Q: What does PET-MAD-S 1.6 (machine-learned potential) give for cubic ordered Sn$_{0.75}$Si$_{0.25}$C (space group P$\bar{4}$3m)?
A: The V/N is 14.5 A^3/atom.

Task: estimate the PBE result for orthorhombic Pb$_3$S$_2$Se (space group Imm2).
Answer: electron effective mass 0.15 m_0

Task: estimate the PBE+D3(BJ) result for an ultrathin sheet of monoclinic TiSnS$_2$Se$_2$ (space group P2/m) (1 layer).
Answer: E$_{form}$ -0.70 eV atom⁻¹

Q: What does LDA give for hexagonal HfSe$_2$ (space group P6$_3$/mmc) (remark: doubtful)?
A: The electronic DOS in a window of about ±0.2 eV centered on the Fermi energy is 0.196 states/eV per atom.

Task: estimate the LDA result for Ga substituting for Mn in MnAl2Te4 (space group Fmm2) (1 in 4) (remark: doubtful: the moment doesn't fit the electron count, so bands are partly filled on this k-mesh).
Answer: calculated largest spacing between adjacent energy levels near the Fermi level 0.317 eV and calculated energy of the lowest unoccupied state relative to the highest occupied state 0.000 eV

Q: What does PBEsol give for a neutral yttrium-site vacancy (site 3 of 3) in trigonal Y$_3$Sc$_2$GaN$_6$ (space group P3m1) (36-atom cell) (remark: doubtful: the moment doesn't fit the electron count, so bands are partly filled on this k-mesh)?
A: The calculated largest spacing between adjacent energy levels near the Fermi level is 0.887 eV and the calculated energy of the lowest unoccupied state relative to the highest occupied state is 0.000 eV.

Q: What does PBEsol give for a (11$\bar{2}$0)-oriented L11 NiCu surface (space group R$\bar{3}$m) (6.2 Å film)?
A: The E$_{surf}$ is 2.38 J m⁻².

Q: What does HSEsol give for a substitutional carbon impurity at the nitrogen site (4-fold site) in rhombohedral MgSiN$_2$ (space group R3m) (7.14% C)?
A: The calculated largest spacing between adjacent energy levels near the Fermi level is 1.108 eV, the calculated energy of the lowest unoccupied state relative to the highest occupied state is 0.000 eV, the total spin magnetic moment of the cell is 1 μB and the maximum atom-resolved spin moment is 0.371 μB.
Experimentally, undoped MgSiN2 (wurtzite-type superstructure, orthorhombic, Pna21) has a band gap of 5.6 eV (powder, X-ray absorption and emission spectroscopy).

Task: estimate the PBE result for a (110)-oriented cubic ordered Sn$_{0.5}$Ge$_{0.5}$ surface (space group F$\bar{4}$3m) (10.8 Å film, hydrogen-capped).
Answer: calculated VBM–CBM gap 0.28 eV

Task: estimate the LDA result for an ultrathin sheet of bulk Janus 3R-MoSSe (4 layers) (remark: doubtful).
Answer: WF 5.94 eV

Q: What does PBE give for a (100) slab of Fe$_3$C (about 8 Å thick, with Co for the outermost Fe)?
A: The average nearest-neighbor distance ⟨d$_{NN}$⟩ is 1.928 Å, the vertical height h between the lowest and highest atoms is 6.575 Å and the nearest-neighbor distance between a substituted site and the rest of the film is 1.886 Å.

Q: What does PBE give for a (110)-oriented Heusler VCo$_2$Si surface (8.0 Å film)?
A: The E$_{surf}$ is 1.86 J m⁻².

Q: What does PBEsol+D3(BJ) give for a (11$\bar{2}$0)-oriented trigonal In$_2$AlNP$_2$ surface (space group P3m1) (3.8 Å film)?
A: The ionization energy is 5.48 eV.

Q: What does PET-OMat-S (machine-learned potential) give for rhombohedral ordered Hf$_{0.5}$Zr$_{0.5}$C (space group R$\bar{3}$m)?
A: The E$_{form}$ is -0.96 eV atom⁻¹.

Q: What does PET-OMat-S (machine-learned potential) give for a (110)-oriented orthorhombic ordered CuIn$_{0.5}$Al$_{1.5}$ surface (space group Fmm2) (8.8 Å film)?
A: The E$_{surf}$ is 0.83 J m⁻².

Q: What does LDA give for a (010)-oriented orthorhombic WTiO$_4$ surface (space group Cmmm) (13.7 Å film)?
A: The WF is 5.15 eV.

Task: estimate the PBE+D3(BJ) result for an ultrathin sheet of Mg$_2$ZnCl$_6$.
Answer: ionization energy 7.90 eV

Task: estimate the MS2 result for a (100)-oriented tetragonal GaBi surface (space group P4/nmm) (11.7 Å film).
Answer: electronic DOS in a window of about ±0.2 eV centered on the Fermi energy 0.451 states/eV per atom

Task: estimate the LDA result for a neutral arsenic self-interstitial in cubic ordered In$_{0.25}$Ga$_{0.75}$As (space group P$\bar{4}$3m) (32-atom cell, from the pure elements) (remark: doubtful: it includes the strain energy of another functional's geometry).
Answer: defect formation energy 2.70 eV

Q: What does r2SCAN+rVV10 give for the (11-20) surface of MgCdS2 (space group P3m1) (8.1 Å film)?
A: The calculated direct gap E$_g$,dir is 2.976 eV.

Q: What does PBEsol give for cubic YTh$_3$ (space group Pm$\bar{3}$m) (remark: doubtful)?
A: The average Fermi velocity is 3.333 10⁵ m/s.

Q: What does LDA give for an ultrathin sheet of monoclinic LiInBr$_2$I$_2$ (space group P2/m) (2 layers)?
A: The ionization energy is 6.63 eV.

Task: estimate the PBE result for monoclinic Zr$_6$CN$_5$ (space group C2/m).
Answer: cell parameter a 10.33 Å, cell parameter along the b axis 4.620 Å, lattice constant c 6.534 Å, density ρ 7.066 g/cm³, average nearest-neighbor distance ⟨d$_{NN}$⟩ 2.296 Å and lattice angle β of the conventional cell 108.4 degrees

Task: estimate the LDA result for Ni2Cu3Au3 (space group P2/m).
Answer: E$_{form}$ 0.02 eV atom⁻¹

Q: What does r2SCAN+D3(BJ) give for a neutral Nb vacancy in NbWSe4 (space group P-6m2) (54-atom cell)?
A: The mean outward NN displacement Δr around the defect is 0.069 Å and the greatest distance moved by any host atom is 0.138 Å.

Task: estimate the PBEsol result for HfGe2N4 (space group R3m).
Answer: cell parameter a 6.020 Å and lattice constant c 15.04 Å

Q: What does revPBE+D3(BJ) give for InGa2Al2As5 (space group I-4m2)?
A: The electron effective mass is 0.06 m_0.

Task: estimate the PBE+D3(BJ) result for rhombohedral ordered InSe$_{0.5}$S$_{0.5}$ (space group R3m).
Answer: cell parameter a 3.957 Å, lattice constant c 24.51 Å, density ρ 5.105 g/cm³, average nearest-neighbor distance ⟨d$_{NN}$⟩ 2.598 Å and average layer-to-layer distance 8.171 Å

Task: estimate the RPBE result for a neutral germanium-site vacancy (site 4 of 5) in monoclinic ordered Ge$_{0.875}$Si$_{0.125}$ (space group C2/m) (32-atom cell, Ge-rich) (remark: doubtful: it includes the strain energy of another functional's geometry).
Answer: defect formation energy 1.69 eV

Q: What does PBE give for a (001)-oriented m-HfO$_2$ surface (5.2 Å film)?
A: The E$_{vac}$ − E$_{CBM}$ is 2.78 eV.
Experiment gives HfO2 (phase not stated) an electron affinity of 2.7 eV.

Q: What does PBE give for monoclinic Ta$_3$GeSi$_5$ (space group C2)?
A: The cell parameter a is 4.837 Å, the cell parameter along the b axis is 8.392 Å and the lattice constant c is 6.629 Å.

Task: estimate the PBE result for a (010)-oriented orthorhombic SnSi$_2$ surface (space group Imm2) (6.2 Å film, hydrogen-capped).
Answer: calculated VBM–CBM gap 1.10 eV